| formula | space group | case | theory | remark | volume [Å³/atom] | experiment |
|---|---|---|---|---|---|---|
| In4Ga2Te3Se3 | P3m1 | - | r²SCAN+D4 | - | 31.1 | - |
| InGa7Se7S | P3m1 | - | rev-vdW-DF2 | - | 25.1 | - |
| CdZn2O3 | I-4m2 | - | PBEsol | - | 13.2 | - |
| NiCo2Ir2ZnGa2 | P4mm | - | HSE06 | doubtful | 13.0 | - |
| Co4AgRu5 | P4/mmm | -1% [100] uniaxial strain | PBEsol | - | 12.4 | - |
| Cu3MnO4 | Cmmm | - | PBEsol | - | 9.8 | - |
| Ta5Ag3 | C2/m | +0.8% biaxial strain in the (010) plane | PBEsol | - | 17.5 | - |
| MgCdCl2 | R-3m | - | rVV10 | - | 27.9 | - |
| CoPtNi3Al5 | I4mm | - | r2SCAN | - | 12.2 | - |
| Ga2SbB2As5 | Imm2 | - | MACE-MPA-0 (machine-learned potential) | - | 20.4 | - |
| Zn3N2 | R-3c | - | r2SCAN | - | 11.3 | - |
| WCrSi4C6 | P3m1 | - | r2SCAN | - | 11.0 | - |
| α-CF4 | - | - | PET-OMAD-S+D3(BJ) (machine-learned potential) | - | 14.8 | volume = 13.28 Å³/atom (diffraction) |
| Sc4ZnCdGa2 | P4/mmm | - | SevenNet-0 (machine-learned potential) | - | 19.7 | - |
| Ca2TaO3 | Immm | at a pressure of 12 GPa | PBEsol | - | 11.3 | - |
| La2Zn5In3 | P-4m2 | - | PET-OMat-S (machine-learned potential) | - | 22.7 | - |
| SnPo | F-43m | - | PBEsol+SOC | - | 47.1 | - |
| NbW2Mo8 | C2/m | -1.6% biaxial strain in the (010) plane | HSE06 | - | 15.3 | - |
| Bi2Sb2Se3Te3 | P2/m | - | r²SCAN+D3(BJ) | - | 30.9 | - |
| Cd3HgZn3S7 | R3m | - | HSE06 | - | 23.1 | - |
| Na2PbI4 | Imma | Imma atomic arrangement with 62% mixed pairs | HSE06 | - | 38.9 | - |
| ZrPtSi | Pnma | +2.4% uniaxial strain along [100] | r2SCAN | - | 16.5 | unstrained ZrPtSi (Pnma): volume = 16.17 Å³/atom (295 K, diffraction) |
| NaBrF2 | R-3m | at 15 GPa | PBEsol | - | 13.8 | - |
| Sc2PdAuGa4 | Amm2 | - | r2SCAN | - | 17.2 | - |
| FrAuCu2S2 | C2/m | - | PBEsol | - | 27.9 | - |
| In6WO12 | R-3 | +2.4% isotropic strain within the (10-10) plane | HSE06 | - | 12.6 | unstrained In6WO12 (R-3): volume = 12.19 Å³/atom (diffraction) |
| Mg3Hg2Te5 | I-4m2 | - | PET-MAD-S 1.6 (machine-learned potential) | - | 34.4 | - |
| Fe3CoPt4 | C2/m | - | PET-OMat-S (machine-learned potential) | - | 13.0 | - |
| CrAl12 | Im-3 | - | HSE06 | - | 16.0 | - |
| SrPd2In | P63/mmc | - | SevenNet-l3i5 (machine-learned potential) | - | 24.2 | - |
| CsRbIrCl4Br2 | I-4m2 | - | r2SCAN | - | 30.2 | - |
| Ga7AlN4P4 | P3m1 | - | PET-OMat-S (machine-learned potential) | - | 16.1 | - |